{"compound": "AlGaAsSb", "space_group": "#160", "system": "with +2% equibiaxial strain parallel to (0001) in the ordered crystal's frame", "method": "PBE", "lattice constant a [Å]": 4.307, "c lattice constant [Å]": 20.57}
{"compound": "NiAs-type CrTe", "space_group": "#194", "system": "Br atom occupying a Te lattice site, doped with 8.33% bromine", "method": "r²SCAN", "lattice constant a [Å]": 4.123, "c lattice constant [Å]": 6.471, "average of the 6 shortest interatomic distances from the doping site [Å]": 2.936, "relative change in mean atomic volume [%]": 0.319}
{"compound": "AlIn2Sc2N5", "space_group": "#160", "method": "PBEsol", "lattice constant a [Å]": 3.159, "c lattice constant [Å]": 38.61}
{"compound": "InAs", "space_group": "#205", "system": "Zn atom occupying an In lattice site, 1 in every 16 substituted", "method": "PBEsol", "lattice constant a [Å]": 7.377, "average of the 4 shortest interatomic distances from the doping site [Å]": 2.486, "relative change in mean atomic volume [%]": -1.871}
{"compound": "tetragonal TiPbO3", "space_group": "#99", "system": "In atom occupying a Ti lattice site, 1 in every 6 substituted", "method": "PBEsol", "lattice constant a [Å]": 3.829, "c lattice constant [Å]": 4.579, "average of the 5 shortest interatomic distances from the doping site [Å]": 2.104, "relative change in mean atomic volume [%]": 6.718}
{"compound": "2H-MoS2", "space_group": "P63/mmc", "system": "Br substituting for S, under +0.75% of biaxial strain in the (0001) plane, 1 in 16", "method": "PBE+D3(BJ)", "lattice constant a [Å]": 3.173, "c lattice constant [Å]": 12.16, "average of the 3 shortest interatomic distances from the doping site [Å]": 2.628, "relative change in mean atomic volume [%]": 0.807}
{"compound": "YI", "system": "ultrathin sheet", "method": "r²SCAN", "lattice constant a [Å]": 3.992, "mean nearest-neighbour (NN) spacing [Å]": 3.118, "thickness excluding van der Waals radii [Å]": 7.017, "average nearest-neighbor distance around I (CN = 3) [Å]": 3.118}
{"compound": "SrMgF4", "space_group": "P4/mmm", "experimental value": "SrMgF4 (Cmcm): density 3.9 g/cm³ (X-ray density, X-ray powder diffraction)", "method": "PBEsol", "lattice constant a [Å]": 3.755, "c lattice constant [Å]": 5.511, "D_calc [g/cm^3]": 4.017, "mean nearest-neighbour (NN) spacing [Å]": 2.271, "average nearest-neighbor distance around Mg (CN = 8) [Å]": 2.240}
{"compound": "TiZrO4", "space_group": "#119", "system": "with +1.6% equibiaxial strain applied parallel to (001)", "method": "PBE", "lattice constant a [Å]": 3.982, "c lattice constant [Å]": 10.06}
{"compound": "hexagonal BiNa3", "space_group": "#194", "experimental value": "a = 5.448 Å (X-ray diffraction), density 3.7 g/cm³", "method": "PBEsol", "lattice constant a [Å]": 5.407, "c lattice constant [Å]": 9.622, "D_calc [g/cm^3]": 3.789, "mean nearest-neighbour (NN) spacing [Å]": 3.161, "minimum atomic pair distance r_min [Å]": 3.122}
{"compound": "CdSn2SeTe2", "space_group": "#156", "system": "Cl atom occupying a Se lattice site, 1 in every 4 substituted", "method": "r²SCAN", "lattice constant a [Å]": 4.360, "c lattice constant [Å]": 10.73, "average of the 6 shortest interatomic distances from the doping site [Å]": 3.079, "relative change in mean atomic volume [%]": 0.512}
{"compound": "CoPtO2 delafossite", "system": "Ag atom occupying a Co lattice site, 1 in every 7 substituted", "method": "PBEsol", "lattice constant a [Å]": 2.848, "c lattice constant [Å]": 17.87, "average of the 6 shortest interatomic distances from the doping site [Å]": 2.104, "relative change in mean atomic volume [%]": 3.704}
{"compound": "AlSc2N3", "space_group": "#12", "system": "O atom occupying a N lattice site (site 4 of 4), doped with 8.33% oxygen", "method": "PBE", "lattice constant a [Å]": 16.25, "cell length b [Å]": 3.131, "c lattice constant [Å]": 5.392, "average of the 6 shortest interatomic distances from the doping site [Å]": 2.315, "relative change in mean atomic volume [%]": 1.243}
{"compound": "SnZnCu2Se4", "space_group": "#121", "experimental value": "a = 5.696, c = 11.385 Å", "method": "PBE", "lattice constant a [Å]": 5.768, "c lattice constant [Å]": 11.53}
{"compound": "TaYC2", "space_group": "#166", "system": "B atom occupying a C lattice site, 1 in every 14 substituted", "method": "PBE", "lattice constant a [Å]": 3.312, "c lattice constant [Å]": 16.80, "average of the 6 shortest interatomic distances from the doping site [Å]": 2.423, "relative change in mean atomic volume [%]": 0.784}
{"compound": "Y2AlSnGe2", "space_group": "C2/m", "method": "PBE", "lattice constant a [Å]": 10.46, "cell length b [Å]": 4.249, "c lattice constant [Å]": 6.017, "D_calc [g/cm^3]": 5.832, "mean nearest-neighbour (NN) spacing [Å]": 2.874, "β angle of the conventional unit cell [deg]": 93.30}